{"formula": "stannite copper cadmium germanium sulfide", "xc": "hybrid DFT (HSE06)", "calculated least direct gap [eV]": 1.60, "calculated band gap with spin-orbit coupling [eV]": 1.59, "lab value": "Cu2CdGeS4 (Pmn21): band gap 2.04 eV (powder, external quantum efficiency edge); Cu2CdGeS4 (wurtz-stannite, Pmn21): band gap 2.0 eV (300 K, average or recommended value)"}
{"formula": "monoclinic CaV2(PO4)2F2", "sg": "C2", "xc": "r2SCAN+U", "calculated least direct gap [eV]": 1.78}
{"formula": "rhombohedral magnesium zirconate (MgZrO3)", "sg": "R3c", "xc": "hybrid DFT (HSE06)", "calculated least direct gap [eV]": 6.45}
{"formula": "trigonal NiHfCl6", "sg": "P-31c", "xc": "hybrid DFT (HSE06)", "calculated least direct gap [eV]": 4.59}
{"formula": "γ′-gallium selenide", "xc": "HSE06+D3", "calculated least direct gap [eV]": 1.67, "density [g/cm³]": 5.19, "energy above competing phases [meV/atom]": 5, "lab value": "GaSe (hexagonal): density 5.03 g/cm³ (300 K); GaSe (ε, P-6m2): smallest direct gap 2.03 eV (single crystal, 300 K, from excitonic lineshape fit to absorption edge, E perpendicular to c, optical absorption)"}
{"formula": "tetragonal Zn2SnGeP4", "sg": "I-4", "xc": "hybrid DFT (HSE06)", "calculated least direct gap [eV]": 1.99, "density [g/cm³]": 4.32, "energy above competing phases [meV/atom]": 7}
{"formula": "ScGeTe4", "sg": "P-1", "xc": "HSE06+D3", "calculated least direct gap [eV]": 0.63, "density [g/cm³]": 5.89, "energy above competing phases [meV/atom]": 59}
{"formula": "monoclinic RbCO2N5", "sg": "Cc", "xc": "hybrid DFT (HSE06)", "calculated least direct gap [eV]": 4.19, "calculated band gap with spin-orbit coupling [eV]": 4.19}
{"formula": "monoclinic BaAsF", "sg": "P2_1/m", "xc": "hybrid DFT (HSE06)", "calculated least direct gap [eV]": 0.63}
{"formula": "monoclinic Ba2MnO3", "sg": "C2/c", "xc": "hybrid DFT (HSE06)", "calculated least direct gap [eV]": 3.28}
{"formula": "tetragonal Ba2AmTiO6", "sg": "P4/mmm", "xc": "hybrid DFT (HSE06)", "calculated least direct gap [eV]": 2.57}
{"formula": "Er3O4Cl", "sg": "Cmcm", "xc": "hybrid DFT (HSE06)", "remark": "4f levels left out", "calculated least direct gap [eV]": 5.68}
{"formula": "M'-type yttrium tantalate", "xc": "hybrid DFT (HSE06)", "calculated least direct gap [eV]": 6.15, "density [g/cm³]": 7.53, "energy above competing phases [meV/atom]": -61, "lab value": "YTaO4 (C2/c): optical gap 5.0 eV (single crystal, absorption edge from Tauc plots of polarized transmittance); YTaO4 (M' monoclinic, P2/c): density 7.55 g/cm³ (lightly doped phosphor)"}
{"formula": "orthorhombic silver sulfide (Ag2S)", "sg": "Cmcm", "xc": "hybrid DFT (HSE06)", "calculated least direct gap [eV]": 1.87, "calculated band gap with spin-orbit coupling [eV]": 1.86, "density [g/cm³]": 6.11, "lab value": "Ag2S (acanthite, P21/c): density 7.22 g/cm³ (measured density); Ag2S (monoclinic phase I (distorted anti-PbCl2 type), P21/c): band gap 0.9 eV (synchrotron IR transmission); Ag2S (α, acanthite, P21/c): band gap 0.9 eV (300 K, direct)"}
{"formula": "monoclinic Sr4BiI5", "sg": "C2/m", "xc": "hybrid DFT (HSE06)", "calculated least direct gap [eV]": 2.01}
{"formula": "tetragonal LaZnPO", "sg": "P4/nmm", "xc": "hybrid DFT (HSE06)", "calculated least direct gap [eV]": 1.48, "density [g/cm³]": 5.73, "energy above competing phases [meV/atom]": -102, "lab value": "band gap 1.5 eV (approximate)"}
{"formula": "monoclinic Ga2Se5", "sg": "C2/m", "xc": "hybrid DFT (HSE06)", "calculated least direct gap [eV]": 2.25}
{"formula": "tetragonal Be2TeS", "sg": "I-42d", "xc": "HSE06+D3", "calculated least direct gap [eV]": 2.87, "calculated band gap with spin-orbit coupling [eV]": 2.73, "density [g/cm³]": 4.29, "energy above competing phases [meV/atom]": 62}
{"formula": "orthorhombic BaAg2SnS4", "sg": "I222", "xc": "hybrid DFT (HSE06)", "calculated least direct gap [eV]": 1.94}
{"formula": "cubic europium(II) bromide (EuBr2)", "sg": "Fm-3m", "xc": "hybrid DFT (HSE06)", "calculated least direct gap [eV]": 3.58, "calculated band gap with spin-orbit coupling [eV]": 3.30}
{"formula": "CuPt-ordered GaAlAs2", "xc": "HSEsol", "calculated least direct gap [eV]": 1.74, "calculated band gap with spin-orbit coupling [eV]": 1.62, "density [g/cm³]": 4.57, "energy above competing phases [meV/atom]": 3}
{"formula": "tetragonal In2SnS", "sg": "I-42d", "xc": "HSE06+D3", "calculated least direct gap [eV]": 0.45, "density [g/cm³]": 5.33, "energy above competing phases [meV/atom]": 118}
{"formula": "Mg4CdTe5", "sg": "R3m", "xc": "hybrid DFT (HSE06)", "calculated least direct gap [eV]": 2.53}
{"formula": "tetragonal lithium strontium orthosilicate (Li2SrSiO4)", "sg": "I-42m", "xc": "DFT (r2SCAN)", "calculated least direct gap [eV]": 6.37}